Calculations on ZnY2Pd3 intermetallic (P4/mmm) (ε_biax = +1% in the (001) plane) with SG4 yield a mean atomic volume of 19 Å³ per atom.
With r2SCAN, we obtain for Co2Fe2Ni3 (Cm) a mean atomic volume of 11 Å³ per atom.
With MEAM (force field), we obtain for MnFeCo3Ni3 intermetallic (P4mm) (ε_biax = +1.2% in the (001) plane) a mean atomic volume of 11 Å³ per atom.
With r2SCAN, we obtain for Ag2In4BiSbSe4 (C222) a mean atomic volume of 31 Å³ per atom.
Calculations on InB7P6As2 (P3m1) with r2SCAN yield a mean atomic volume of 14 Å³ per atom.
With HSE06, we obtain for ordered Co2HfSi1.5Ge0.5 (Amm2) a mean atomic volume of 13 Å³ per atom.
With GFN1-xTB (tight binding), we obtain for Si2C3 (Imma) (+0.8% biaxial strain in the (010) plane) a mean atomic volume of 11 Å³ per atom.
With PET-OMAD-S+D3(BJ) (machine-learned potential), we obtain for elemental chlorine (Cmce) (P = 6 GPa) a mean atomic volume of 19 Å³ per atom. In experiments on Cl (Cmce) at ambient pressure, the volume is 27.89 Å³/atom (55 K, diffraction).